Simulation summary

compound	symmetry	system	experimental value	functional	remark	result
Al,Ta-codoped polar orthorhombic HfO₂ (Pca2₁) with 6.25% Al and 6.25% Ta on the cation sites	-	(001) film at 0% biaxial strain, one quasi-random Hf28Al2Ta2O64 cell	-	DFT-PBEsol	not checked against measurements	lattice constant a 5.230 Å; lattice constant b 4.981 Å; lattice constant c 5.020 Å
Mo(H₂O)(NH)* → Mo(NH)* + H₂O* on the Mo/N-terminated β-Mo₂N(001) surface	-	-	-	RPBE//rev-vdW-DF2	this method puts whole depositions too far uphill; the program warned about an electronic state	reaction energy (each species adsorbed separately) 0.29 eV
dissociative ionization of gaseous MnI(CO)₄ by electron impact to give MnI(CO)₃ + CO⁺ + 2 e⁻	-	-	-	ωB97M-V//ωB97X-D3(BJ)	not checked against measurements; a ground state's spin is unsure	thermochemical threshold energy at 0 K 15.27 eV
B-substituted wurtzite GaN (4.17% cation-site substitution)	-	(0001) film at +1% biaxial strain, one quasi-random Ga46B2N48 cell, lowest unconstrained path found for polarization reversal in 48 formula units	-	r2SCAN+rVV10	-	volume per cation site (at the transition state) 22.79 Å³; c/a ratio (at the transition state) 1.634; calculated band gap (at the transition state) 2.25 eV
gaseous SnH3I	-	name: trihydridoiodotin	-	binary-encounter-Bethe (BEB) theory on Hartree-Fock orbitals with an ωB97M-V threshold	not checked against measurements	electron-impact ionization rate coefficient (Maxwellian electrons, kT = 2 eV) 6.1e-16 m³/s; electron-impact ionization rate coefficient (Maxwellian electrons, kT = 3 eV) 4.2e-15 m³/s; electron-impact ionization rate coefficient (Maxwellian electrons, kT = 5 eV) 2.3e-14 m³/s; electron-impact ionization rate coefficient (Maxwellian electrons, kT = 10 eV) 9.9e-14 m³/s
clean W(110)	-	C atom (bonded to 3 H and C; one of 2 alike) of intact adsorbed 3-hexyne, coverage 0.88 per nm²	-	r2SCAN+rVV10	-	bond length C-H 1.09 Å; bond length C-C 1.52 Å; height above the adsorbate-free surface's top heavy atom 3.6 Å
(101) surface of α-cristobalite SiO₂ with a single-silanol density of 4.9 nm⁻²	-	etch step (*O)3GeF + HCl(g) → (*O)2GeClF + *OH (HCl breaking the Ge-O back bond; Ge in place of the reacting Si atom), 1.63 nm² cell	-	r2SCAN+rVV10	this method missed its lab check on barriers	activation barrier (from the adsorbed state) 0.79 eV; transition-state energy (relative to the separated reactants) 0.49 eV; reverse barrier 0.50 eV; overall barrier (largest rise from any state to a later one) 0.79 eV
reaction Ni(dmap)2(g) → Ni(s) + 2 CH3N(CH3)CH2C(CH3)O(g) + H2(g)	-	dmap: 1-dimethylamino-2-propoxide	-	CCSD(T) with measured sublimation enthalpies	-	reaction enthalpy at 298 K 1.46 eV
amorphous oxide of In and Zn in the atomic ratio 1:1	-	O atom (neighbours Zn at 2.00 Å (which has 4 O), Zn at 2.03 Å (4 O), Zn at 2.07 Å (4 O), In at 2.21 Å (6 O); 3.42 Å from the defect) at an O vacancy holding one H (charge +1; as H on metal; the missing O was bonded to 1 In and 3 Zn; nearest metals Zn at 1.9 Å, In at 1.9 Å, Zn at 2.1 Å, Zn at 2.6 Å and Zn at 3.3 Å)	-	LAK ΔSCF on r2SCAN geometries	not checked against measurements; a learned potential made the glass; without the cell's charged background, about 0.2 eV higher per unit of positive charge	core-level O 1s binding-energy shift (relative to its element's mean in the defect-free film) 0.19 eV
amorphous phase of In-Ga-Zn-O with 1:1:4 cation stoichiometry	-	O atom (bonded to 1 In and 3 Zn; 2.87 Å from the defect) at an O vacancy (charge +2; the missing O was bonded to 2 In, 1 Ga and 1 Zn; nearest metals In at 1.9 Å, Zn at 2.0 Å, Ga at 2.4 Å, In at 2.6 Å and Zn at 3.2 Å)	-	HSE06 on r2SCAN geometries	such values missed their lab check; a learned potential made the glass; the sign means little, as η is near 1	quadrupole coupling C_Q of ¹⁷O 2.72 MHz
gas-phase dissociative electron attachment e⁻ + Nb(NtBu)Br2 → NbBr2 + NtBu⁻	-	-	-	B2GP-PLYP-D3(BJ)//ωB97X-D3(BJ)	not checked against measurements	thermochemical threshold energy at 0 K 5.55 eV
bixbyite indium oxide	-	Na_In center, charge -1, spin 1/2, on the In site with 6 O at a mean 2.18 Å, about C1 symmetry, nucleus: In with 6 O at 2.13 to 2.25 Å, 2.22 Å from the atom with the most spin	-	r2SCAN on HSE06 geometries	this charge is never the stable one	quadrupole coupling eQVzz/h of ¹¹⁵In 167 MHz; net spin on the atom (in its Voronoi cell) -0.007 electrons
Mo₈P₅ (molybdenum phosphide)	#6	-	volume 14.29 Å³/atom (diffraction)	rev-vdW-DF2	-	volume 14.3 Å³ per atom
CoSi2	Fm-3m	Si on Co's site	-	PBEsol + dilute-defect thermodynamics with r2SCAN vibrations	not checked against measurements; the vibrations may not be converged with the k-points	log10 of the equilibrium concentration per lattice site at 400 °C (stoichiometric crystal) -6.6; log10 of the equilibrium concentration per lattice site at 400 °C (0.2 at.% excess Co) -11.8; log10 of the equilibrium concentration per lattice site at 400 °C (0.2 at.% excess Si) -2.7
SiO2 on Si(001) under 1.5% biaxial tension	-	Si dangling bond (backed by three Si, a centre of the Pb family) near the interface, 0.9 Å into the Si from interface 1	-	hybrid DFT (HSE06)	one site in one model; one charge is only metastable; this method failed its lab check	vertical level above valence band of Si (charge +1 to 0) 0.18 eV; relaxation energy after the vertical transition (charge +1 to 0) 0.29 eV; vertical level above valence band of Si (charge 0 to +1) -0.24 eV; relaxation energy after the vertical transition (charge 0 to +1) 0.14 eV; mass-weighted displacement ΔQ between the charge states (+1/0) 2.4 amu^½ Å
vacuum-separated ZrO₂ (100) slab containing 2 cation planes and constructed from the non-centrosymmetric orthorhombic structure (space group Pca2_1)	-	polar axis c, in-plane lattice relaxed, with areas as cut, bare	-	one-shot HSE06 on r2SCAN+rVV10 orbitals and geometries	not checked against measurements; the film left that phase as it relaxed, and what it became depends on the search	excess energy per surface area (mean of both faces, relative to the crystal) 0.632 J/m²; energy relative to the bulk monoclinic (P21/c) phase 569.6 meV per cation